Calculated properties

According to DFT-HSE06, CuRh2S4 (Fd-3m) (lattice fixed to that of CuRh2Se4) has a calculated Eg of 0.00 eV. Measurements on unstrained CuRh2S4 (Fd-3m) find a band gap of 0 eV (a metal, no gap).
At the DFT-PBEsol level, W3Ru4Ti (I4/mmm) (lattice fixed to that of Nb3Ru4Ti) shows a bulk elastic modulus of 249 GPa.